First-principles data

compound & symmetry & system & theory & remark & result & experimental value \\
\hline
SbVS4 & P-6m2 & Ge substituting for Sb, 1 in 4 & PBE+D3(BJ) & - & lattice parameter a 3.340 angstrom; c 11.49 angstrom; average distance from the impurity site to the 6 nearest atoms 2.480 angstrom; ΔV_atom/V_atom -4.076 % & - \\
tetragonal ScZrCu₂(1 1 0) surface & P4/mmm & t_film = 6.8 Å & DFT (PBE) & - & mean density of states in a window of roughly ±0.2 eV centred on EF 1.152 states/eV per atom & - \\
Sc3AlN4 & Pmmm & S substituting for N (site 2 of 3), under +0.75% of biaxial strain in the (100) plane ({110} on the underlying cubic axes), 1 in 16 & SevenNet-0 (machine-learned potential) & - & substitution energy E_sub 1.38 eV & - \\
Hf2CN & P4/mmm & (110) surface, 6.9 Å film & MACE-MPA-0 (machine-learned potential) & - & surface energy 1.77 J/m² & - \\
B27 FeB(0 0 1) surface & - & t_film = 8.0 Å & DFT (LDA) & - & work function 4.89 eV & FeB (Pnma): work function = 3.6 eV \\
rhombohedral Sb₂SSeTe & R3m & sheet, 2-layer-thick film & r²SCAN+D3(BJ) & doubtful & E_vac − E_VBM 5.97 eV & - \\
wurtzite ZnS & P63mc & (10-10) surface, 6.5 Å film & hybrid DFT (HSE06) & - & calculated lowest direct band-gap energy E_dir 3.682 eV & bulk ZnS (2H, P63mc): band gap = 3.91 eV (2 K, gap at Gamma) \\
hexagonal TaMoSe₄ & P-6m2 & Bi at the Se position (next to 3 Mo), 1 out of 16 & PBE+D3(BJ) & - & lattice parameter a 3.363 angstrom; c 12.68 angstrom; average distance from the impurity site to the 3 nearest atoms 2.869 angstrom; ΔV_atom/V_atom 0.937 % & - \\
tetragonal ordered AlP₀.₅As₀.₅ & P-4m2 & neutral As-site vacancy, 32-atom host supercell & r²SCANh & doubtful & calculated largest gap near EF 0.619 eV & - \\
rutile MgF2 & P42/mnm & Ag substituting for Mg, under -2.4% of biaxial strain in the (001) plane, 1 in 8 & DFT (PBEsol) & - & substitution energy E_sub 8.13 eV & - \\
spinel CdAl2S4 & Fd-3m & - & DFT (PBEsol) & - & calculated largest gap near EF 2.510 eV; calculated E_LUMO − E_HOMO 2.510 eV & CdAl2S4 (I-4): band gap = 3.94 eV (single crystal, 85 K, transmittance and reflectance) \\
monoclinic W₂MoS₃Se₃ & Cm & - & DFT (LDA) & doubtful & electron band mass 0.58 mₑ & - \\
monoclinic ordered TaWGe₀.₅Si₃.₅ & Cm & Al at the Ge position, 1 out of 4 & DFT (PBEsol) & - & substitution energy E_sub 0.12 eV & - \\
trigonal Ga₃P₂Sb(11-20) surface & P3m1 & t_film = 7.9 Å & rSCAN & - & electron affinity χ 4.14 eV & - \\
rhombohedral GaVC₂ & R3m & - & DFT (LDA) & - & electron band mass 0.56 mₑ & - \\
cubic ZrGe(0 0 1) surface & Fm-3m & t_film = 16.2 Å & PET-OMat-S (machine-learned potential) & - & surface energy 0.89 J/m² & - \\
cubic MnFe(1 1 0) surface & Pm-3m & t_film = 5.9 Å & DFT (PBEsol) & - & mean NN distance 2.359 angstrom; distance between the top and bottom atomic planes of the slab 3.840 angstrom; separation of the closest pair of atoms 2.351 angstrom & - \\
trigonal In₃PAs₂(11-20) surface & P3m1 & t_film = 8.5 Å & DFT (r2SCAN) & - & calculated lowest direct band-gap energy E_dir 1.346 eV & bulk In3PAs2 (alloy, F-43m): band gap = 0.7 eV (0 K, transmission edge and photoluminescence) \\
triclinic MgLa₆In & P1 & - & DFT (r2SCAN) & - & mean density of states in a window of roughly ±0.4 eV centred on EF 1.197 states/eV per atom & - \\
FeNi2O4 & Fd-3m & - & DFT (PBEsol) & doubtful & mean density of states in a window of roughly ±0.4 eV centred on EF 0.770 states/eV per atom & - \\
tetragonal Pb₂MgSeTe₂(1 1 0) surface & I4mm & t_film = 9.4 Å & HSE06@PBE & - & E_vac − E_VBM 4.76 eV & - \\
WSi2 & Immm & neutral Si vacancy, under -0.5% of biaxial strain in the (100) plane, 27-atom cell, Si-rich & MACE-MPA-0 (machine-learned potential) & - & energy of formation 1.90 eV & - \\
3R-MoSSe & R3m & sheet, 2 layers & PBE+D3(BJ) & doubtful & electron affinity χ 3.60 eV & - \\
tetragonal K₂NiO₂ & I4/mmm & - & SevenNet-0+D3(BJ) (machine-learned potential) & - & bulk modulus 29 GPa & - \\